DFT results

Within MACE-MPA-0 (machine-learned potential), GaTlY2O6 (R3, no. 146) (remark: without LO-TO splitting) is found to have a highest zone-center phonon frequency of 561 cm-1.
Within SevenNet-l3i5 (machine-learned potential), Tl2Cd2CuO6 (I4/mmm) (remark: without LO-TO splitting) is found to have a highest zone-center phonon frequency of 806 cm-1.
PdNi3 (P-6m2, no. 187) was studied in EAM (force field) (remark: without LO-TO splitting), where its highest zone-center phonon frequency equals 287 cm-1.
Within PET-OMAD-S (machine-learned potential), CuSbS2 (R-3m, no. 166) (remark: without LO-TO splitting) is found to have a highest zone-center phonon frequency of 267 cm-1. Measurements on CuSbS2 (orthorhombic chalcostibite, Pnma) find a highest zone-centre phonon of 332 cm⁻¹ (film, Raman spectroscopy).
Within PBE, PtIn2 (Fm-3m) (remark: without LO-TO splitting) is found to have a highest zone-center phonon frequency of 129 cm-1.
AuMgNa4 (I422, no. 97) was studied in MACE-MPA-0 (machine-learned potential) (remark: without LO-TO splitting), where its highest zone-center phonon frequency equals 233 cm-1.
Within PET-MAD-S 1.6 (machine-learned potential), ordered Si0.5Ge0.5 (R3m, no. 160) (+2.4% biaxial strain in the (0001) plane, other dimensions held) (remark: without LO-TO splitting) is found to have a highest zone-center phonon frequency of 433 cm-1. Experiment gives Si0.5Ge0.5 (diamond-type random alloy, Fd-3m) a highest zone-centre phonon of 490 cm⁻¹ (film, 300 K, Raman scattering).
Within PBEsol, Ni2ThGe2 (I4/mmm, no. 139) (+1.5% biaxial strain in the (001) plane) (remark: without LO-TO splitting) is found to have a highest zone-center phonon frequency of 249 cm-1.
Within PET-OMAD-S (machine-learned potential), ScBN2 (R3m, no. 160) (remark: without LO-TO splitting) is found to have a highest zone-center phonon frequency of 987 cm-1.
Within PET-OMat-S (machine-learned potential), RhCoAs (P-62m, no. 189) (remark: without LO-TO splitting) is found to have a highest zone-center phonon frequency of 286 cm-1.
α-AlLiO2 (+2.4% uniaxial strain along [1-100]) was studied in rigid-ion Morse (force field) (remark: without LO-TO splitting), where its highest zone-center phonon frequency equals 839 cm-1.
Within LDA, HfTiO4 (I-4m2) (at 5 GPa) (remark: without LO-TO splitting) is found to have a highest zone-center phonon frequency of 728 cm-1.
TiZrPb2O6 (Pmm2, no. 25) (+1% biaxial strain in the (001) plane) was studied in PBEsol (remark: without LO-TO splitting), where its highest zone-center phonon frequency equals 698 cm-1.
Within SevenNet-l3i5 (machine-learned potential), FePd (Pm-3m, no. 221) (remark: not the ground state; without LO-TO splitting) is found to have a highest zone-center phonon frequency of 198 cm-1.
Within SevenNet-l3i5 (machine-learned potential), ZnCdSrAs2 (P3m1, no. 156) (remark: without LO-TO splitting) is found to have a highest zone-center phonon frequency of 168 cm-1.
ordered Ga0.8Al0.2Sb (I-4, no. 82) was studied in PET-MAD-S 1.6+D3(BJ) (machine-learned potential) (remark: without LO-TO splitting), where its highest zone-center phonon frequency equals 312 cm-1.
Within r²SCAN+D3(BJ), ordered GaTe0.5Se0.5 (R3m, no. 160) (remark: without LO-TO splitting) is found to have a highest zone-center phonon frequency of 298 cm-1.
Within MACE-MPA-0 (machine-learned potential), zinc blende ZnTe (+2% biaxial strain in the (001) plane) (remark: without LO-TO splitting) is found to have a highest zone-center phonon frequency of 162 cm-1. Measurements on unstrained ZnTe (zinc blende, F-43m) find a highest zone-centre phonon of 177 cm⁻¹ (single crystal, 300 K, off-resonance Raman).
Within MACE-MPA-0 (machine-learned potential), Sr3HfSn2O9 (P4/mmm) (remark: without LO-TO splitting) is found to have a highest zone-center phonon frequency of 746 cm-1.
Within PBEsol, Al2CuNi (P4/mmm, no. 123) (+3.6% biaxial strain in the (001) plane, other dimensions held) (remark: without LO-TO splitting) is found to have a highest zone-center phonon frequency of 338 cm-1.
Within PBEsol, rhombohedral TiBaO3 (R3m, no. 160) (+3% biaxial strain in the (0001) plane) (remark: without LO-TO splitting) is found to have a highest zone-center phonon frequency of 515 cm-1. Experimentally, unstrained TiBaO3 (R3m) has a highest zone-centre phonon of 522 cm⁻¹ (single crystal, Raman scattering).
Within r2SCAN, a sheet of TaWMoS6 (remark: without LO-TO splitting) is found to have a highest zone-center phonon frequency of 421 cm-1.
Sn2CoCu5 (Pmm2, no. 25) was studied in MACE-MPA-0 (machine-learned potential) (remark: without LO-TO splitting), where its highest zone-center phonon frequency equals 209 cm-1.
GeSc2Se2Te2 (I-4m2, no. 119) was studied in PET-MAD-S 1.6 (machine-learned potential) (remark: without LO-TO splitting), where its highest zone-center phonon frequency equals 212 cm-1.
Within LDA, InBNAs (P-6m2, no. 187) (remark: without LO-TO splitting) is found to have a highest zone-center phonon frequency of 745 cm-1.
HfSiC2 (P63mc) was studied in PET-OMat-S+D3(BJ) (machine-learned potential) (remark: without LO-TO splitting), where its highest zone-center phonon frequency equals 812 cm-1.
Within PBEsol, TlNiSb2 (P-4m2) (remark: without LO-TO splitting) is found to have a highest zone-center phonon frequency of 281 cm-1.
Within PBEsol, wurtzite BeO (+0.8% uniaxial strain along [0001]) (remark: without LO-TO splitting) is found to have a highest zone-center phonon frequency of 868 cm-1. When unstrained BeO (bromellite, P63mc) is measured, the highest zone-centre phonon is 1097 cm⁻¹ (Raman).
YScInN3 (P3m1) was studied in PBE (remark: without LO-TO splitting), where its highest zone-center phonon frequency equals 573 cm-1.
Within SevenNet-l3i5+D3(BJ) (machine-learned potential), HfZnNa2O4 (C2/m, no. 12) (+2.4% shear strain between [010] and [100]) (remark: without LO-TO splitting) is found to have a highest zone-center phonon frequency of 603 cm-1.
SnSi3 (P21/m) (on the lattice of GeSi3) was studied in CHGNet 0.3.0 (machine-learned potential) (remark: without LO-TO splitting), where its highest zone-center phonon frequency equals 490 cm-1.
cubic InP (F-43m, no. 216) (+3% biaxial strain in the (001) plane) was studied in GFN1-xTB (tight binding) (remark: without LO-TO splitting), where its highest zone-center phonon frequency equals 320 cm-1. Experiment gives unstrained InP (zinc blende (B3), F-43m) a highest zone-centre phonon of 306.9 cm⁻¹ (confocal micro-Raman).